Simulation summary

When monoclinic Sn₂HfCl₈ (C2/m, monoclinic) is calculated with HSE06, the computed minimum vertical band gap is 3.860 eV. When triclinic C₁₄H₂₆PdO₆ (P1̄, triclinic) is calculated with r²SCAN, the computed minimum vertical band gap is 2.833 eV. We ran HSE06 on monoclinic Tl₂PbGe₂Te₄ (C2/m, monoclinic) and found that its computed minimum vertical band gap is 1.078 eV. When rhombohedral SnBi₂PbO₆ (R3, rhombohedral) (lattice parameters set to FeBi₂PbO₆ values) is calculated with evGW0@r2SCAN, the computed minimum vertical band gap is 2.988 eV. When monoclinic Al₂InGa₅As₇Sb (Pm, monoclinic) (under uniaxial strain of +1% in the [001] direction) is calculated with HSE06 (remark: doubtful: the result may owe much to the strain of another method's geometry), the computed minimum vertical band gap is 0.300 eV. We ran HSE06 on tetragonal SrAl₂S₄ (I422, tetragonal) (lattice parameters set to BaAl₂S₄ values) and found that its computed minimum vertical band gap is 4.846 eV. We ran r²SCAN on trigonal PbMg₂S₃ (P3m1, trigonal) and found that its computed minimum vertical band gap is 1.890 eV. We ran rMS-RPBEl on MgAg2ZrSe4 (I-4) (+3.6% biaxial strain in the (001) plane) and found that its computed minimum vertical band gap is 2.147 eV. We ran r2SCAN50 on monoclinic AuNCO (Pm, monoclinic) and found that its computed minimum vertical band gap is 3.908 eV and its median optical transition energy is 7.746 eV. We ran HSE06 on hexagonal WSe₂ (P6̄m2, hexagonal) (sheared by +5.4% between the [112̄0] and [11̄00] axes) and found that its computed minimum vertical band gap is 1.961 eV. Experiment gives unstrained WSe2 (P63/mmc) a smallest direct gap of 1.62 eV (300 K, piezoreflectance). We ran PBEsol on Pb3ZrTi2O9 (Pm) (+2.4% uniaxial strain along [001], other dimensions held) and found that its computed minimum vertical band gap is 2.309 eV. We ran r2SCANh on hexagonal SnS₂ (P6̄m2, hexagonal) and found that its computed minimum vertical band gap is 1.401 eV and its median optical transition energy is 6.332 eV. When SnS2 (P-3m1) is measured, the smallest direct gap is 2.88 eV (optical measurement). When monoclinic Pb₃ZrTiSnO₉ (Cm, monoclinic) (-0.5% equibiaxial strain in (010)) is calculated with r²SCAN, the computed minimum vertical band gap is 3.368 eV. When tetragonal PbMg₄S₃Se₂ (I4mm, tetragonal) is calculated with HSE06, the computed minimum vertical band gap is 1.768 eV. We ran r2SCANh on CuGa2AsS2 (I-4m2) and found that its computed minimum vertical band gap is 1.046 eV. We ran r²SCAN on Mg4SnSe2Te3 (R3m) and found that its computed minimum vertical band gap is 1.507 eV. When cubic Cs₂NaCoC₆N₆ (Fm3̄m, cubic) is calculated with DD-r2SCANH, the computed minimum vertical band gap is 9.936 eV. We ran HSE06 on monoclinic Y2O3 (C2/m) (+4.5% biaxial strain in the (010) plane, other dimensions held) and found that its computed minimum vertical band gap is 5.516 eV. As measured, unstrained Y2O3 (Ia-3) has a band gap of 5.6 eV (approximate value). We ran GW (G0W0@PBE) on tetragonal GeSiO₄ (I4₁md, tetragonal) and found that its computed minimum vertical band gap is 5.687 eV. When monoclinic Pb₂CdZnSe₄ (Pm, monoclinic) (external pressure of 2 GPa) is calculated with r²SCAN, the computed minimum vertical band gap is 1.949 eV. We ran HSE06 on orthorhombic Al₄PAs₃ (Amm2, orthorhombic) and found that its computed minimum vertical band gap is 2.202 eV. When tetragonal Ba₂TlO₃F (P4/nmm, tetragonal) (lattice parameters set to Ba₂InO₃F values) is calculated with PBEsol, the computed minimum vertical band gap is 1.817 eV. When tetragonal Cs₃Na₂Cl₃IBr (I4̄m2, tetragonal) (lattice parameters set to Cs₃Ag₂Cl₃IBr values) is calculated with HSE06, the computed minimum vertical band gap is 4.584 eV. We ran optB88-vdW on orthorhombic GeS (Pnma, orthorhombic) (sheared by +1.8% between the [100] and [010] axes) and found that its computed minimum vertical band gap is 1.049 eV. Measurements on unstrained GeS (Pnma) find a smallest direct gap of 1.59 eV (single crystal, 295 K, photoreflectance).